Simulation summary

formula & symmetry & system & theory & remark & result & experimental value \\
\hline
Ca$_{2}$CrP$_{3}$ & P$\bar{1}$ & - & LDA & - & DOS within ~0.4 eV of E$_{F}$ 0.442 states/eV per atom & - \\
GeN$_{8}$Si$_{2}$Sn$_{3}$ & Cm & under 10 GPa & r²SCAN & - & longest Ge–neighbour distance in the first coordination sphere 2.104 angstrom; ΔV/V$_{0}$ -3.962 % & - \\
GePdPt & P6$_{3}$mc & (0001) in-plane biaxial strain of +1.2% & r²SCAN & - & out-of-plane strain normal to (0001) -1.844 % & - \\
PbO & Amm2 & - & HSE & - & V/N 26.8 A^3/atom & PbO (P4/nmm): volume 19.68 Å³/atom (77 K, diffraction) \\
AgBr$_{6}$CuIr & R3 & (0001) in-plane biaxial strain of -2.4% & LDA & - & DOS within ~0.2 eV of E$_{F}$ 1.009 states/eV per atom & - \\
AlFe$_{2}$Ir$_{2}$SnTi$_{2}$ & P$\bar{4}$m2 & ε_[110] = -1%, uniaxial & HISS & - & net spin moment 0.12 Bohr magnetons per atom & - \\
Fe$_{5}$Mn$_{2}$Ti & I4/mmm & (001) in-plane biaxial strain of +3% & r²SCAN & doubtful & calculated band gap E$_{g}$ 0.00 eV & - \\
C$_{2}$H$_{6}$Zn & P2$_{1}$/c & - & HSE06+D3 & - & lowest q = 0 optical phonon frequency ν$_{opt}$ (minus sign if imaginary) 43.34 cm⁻¹ & - \\